Computed values

half-Heusler ScNiSb (F-43m, #216), at 2.5 GPa by GW (G0W0 from PBE) => theoretical bandgap 0.67 eV [measured: ScNiSb (F-43m) at ambient pressure: band gap 0.38 eV (Arrhenius fit of resistivity)]
TaW2N3 (P-62m, #189) by PBEsol => theoretical bandgap 0.00 eV
MgGeS3 (R-3) by LDA => theoretical bandgap 0.75 eV
AgSn (P-3m1, #164) by BLYP => theoretical bandgap 0.00 eV